Computed values

We ran r²SCAN on Nb6PdGa [Pm-3] and found that its volume per atom is 17.2 A^3/atom. We ran PET-OMat-S (machine-learned potential) on SmYCo [Immm] and found that its volume per atom is 25.0 A^3/atom. We ran PBEsol on NiCu6 [C2/m] (+0.75% uniaxial strain along [010]) and found that its volume per atom is 11.2 A^3/atom. When SrB2PbO6 [R-3] (+3% (0001) biaxial strain) is calculated with MACE-MPA-0 (machine-learned potential), the volume per atom is 13.5 A^3/atom. We ran bond-order (force field) on ordered Cd0.5Zn0.5Te [R3m] (-2% (0001) biaxial strain) and found that its volume per atom is 29.9 A^3/atom. We ran r²SCAN on Na2ZrSeO6 [R-3] (+1% biaxial strain in the (0001) plane) and found that its volume per atom is 11.2 A^3/atom. We ran GFN1-xTB (tight binding) on CV2 [P-3m1] (+1.2% uniaxial strain along [0001]) and found that its volume per atom is 10.9 A^3/atom. Experimentally, unstrained CV2 (Pbcn) has a volume of 10.99 Å³/atom (diffraction). When ordered InSe0.5S0.5 [P-6m2] (+1% (0001) biaxial strain) is calculated with r²SCAN+D4, the volume per atom is 28.6 A^3/atom. When TaTiPtSe6 [Cm] (at 2 GPa) is calculated with rev-vdW-DF2 (remark: doubtful: this method may have relaxed the cell to another structure than the given one), the volume per atom is 20.9 A^3/atom. When Rh7Ag [Fm-3m] (-2.4% (001) biaxial strain) is calculated with GFN1-xTB (tight binding), the volume per atom is 14.5 A^3/atom. When L12-ordered Au3Cu is calculated with r²SCAN, the volume per atom is 16.2 A^3/atom. Experimentally, it has a volume of 15.76 Å³/atom (diffraction). We ran SevenNet-0 (machine-learned potential) on Lu2ScAuO6 [P-1] and found that its volume per atom is 12.6 A^3/atom.